First-principles data

Crystal	Space group	Case	Method	Remark	Result	expt.
ordered Ge0.5Si0.5O2	C2221	(1 1 0) facet, 10.0 Å film	DFT-PBE	doubtful: it includes the strain energy of another functional's geometry	surface energy γ 1.09 J/m2	-
CGe3Si4	Pm	neutral point defect V_C (site 2 of 2), 32-atom cell, from the pure elements	PET-OMat-S (machine-learned potential)	-	E_form 0.47 eV	-
D019 Co3Mo	-	point defect Ru_Co, 1 in 18	DFT-PBE	-	substitution energy E_sub 0.16 eV	-
ordered Mg0.5Zn0.5O	P4/mmm	(1 1 0) facet, 12.6 Å film	PBE+U	doubtful: it includes the strain energy of another functional's geometry	surface energy γ 0.54 J/m2	-
mercury(II) selenide	-	thin (110)-oriented layer, about 9 Å thick	LAK	-	calculated energy gap 0.87 eV	-
alpha-aluminum trihydride	-	(11-20) facet, 9.0 Å film	revPBE+D3(BJ)	-	calculated smallest valence-to-conduction band gap at the same k-point 2.341 eV	bulk AlH3 (R-3c): optical gap = 3.72 eV (powder, UV-vis diffuse reflectance absorption edge)
ordered Sn0.5Ge0.5Bi2Te4	C2/m	-	DFT (LDA)	-	calculated energy gap 0.47 eV	-
ordered PbS0.5Te0.5	R-3m	neutral point defect V_S, 28-atom cell	HSE06@PBE	-	calculated largest energy gap near the Fermi level 0.574 eV; calculated ε(lowest unoccupied) − ε(highest occupied) 0.574 eV	-
B3CNb6	Amm2	-	PET-OMAD-S (machine-learned potential)	-	bulk modulus 230 GPa	-
InGaAlN3	Cm	(010) surface, 4.9 Å film	HSE06@PBE	-	E_vac − E_VBM 6.06 eV	-
STeW	R3m	atomically thin sheet, 2 layers	PBE+D3(BJ)	doubtful	electron affinity χ 5.49 eV	-
ordered AlP0.5As0.5	Pmc21	-	PET-OMAD-S (machine-learned potential)	-	atomic volume 21.6 Å³ per atom	-
Si3CGe2	Cm	neutral C-on-Ge antisite, 30-atom cell, from the pure elements	DFT-PBE	-	E_form 0.97 eV	-
Ta2NbSb	Ama2	-	MACE-MPA-0 (machine-learned potential)	-	vt (polycrystal) 2.548 km s⁻¹; Debye characteristic temperature from elastic data 321.8 K	-
Hf2Ti3CN4	R-3m	-	MACE-MPA-0 (machine-learned potential)	-	bulk modulus 274 GPa	-
CoNiPt2Si2	R3m	point defect Zn_Si (next to 1 Co, 3 Ni and 3 Pt), 12.5% Zn	DFT (r2SCAN)	-	density of states N(E) averaged over approximately EF ± 0.4 eV 0.555 states/eV per atom	-